La2Cu2Ag intermetallic (P4/mbm), fixed La2Cu2In cell
functional: PBE+D3
remark: doubtful
density of states N(E) averaged over approximately EF ± 0.2 eV: 0.617 states/eV per atom

InGaO3 (indium gallium oxide) (R3c)
functional: DFT (r2SCAN)
atomic volume: 11.0 Å³ per atom
measured: InGaO3 (P63/mmc): volume = 11.42 Å³/atom (diffraction)

NaCa2Nb3O10 (sodium calcium niobium oxide) (P4/mmm)
functional: DFT-PBE
electron effective mass m*: 0.47 m0

rock salt indium mononitride (Fm-3m)
functional: DFT-PBEsol
calculated density: 8.564 g/cm³
avg. NN distance rNN: 2.320 Å
unit cell dimension a: 4.640 Å
⟨dNN⟩ (In site, 6-fold coordination): 2.320 Å
measured: InN (hexagonal, P63mc): density = 6.89 g/cm³

SnGe3TeSe3 (Pm), +0.8% biaxial strain in the (001) plane
functional: rVV10
atomic volume: 27.6 Å³ per atom

1T-palladium ditelluride, under biaxial strain of +1% in the (0001) plane
functional: DFT-PBE
atomic volume: 25.3 Å³ per atom
measured: unstrained PdTe2 (P-3m1): volume = 23.90 Å³/atom (113 K, diffraction)

Pt3NiGe2Si2 (Pm), under biaxial strain of -4.5% in the (001) plane
functional: SevenNet-l3i5 (machine-learned potential)
strain energy Es: 28.97 meV atom⁻¹
mean in-plane stress σ∥ (positive = tensile): -6.921 GPa

C15 CaPd2 (Fd-3m)
functional: DFT (r2SCAN)
calculated density: 7.417 g/cm³
avg. NN distance rNN: 2.872 Å
unit cell dimension a: 7.680 Å
⟨dNN⟩ (Pd site, 6-fold coordination): 2.715 Å
measured: a = 7.652 Å (powder X-ray diffraction)